Benchmark for BaTi2As2O (P4/mmm)

Lattice constant c: calculated: DFT-PBE 7.395 Å; DFT-PBEsol 7.235 Å | lab: 7.272 Å (powder)
Lattice constant a: calculated: DFT-PBE 4.06 Å; DFT-PBEsol 4.006 Å | lab: 4.046 Å (powder)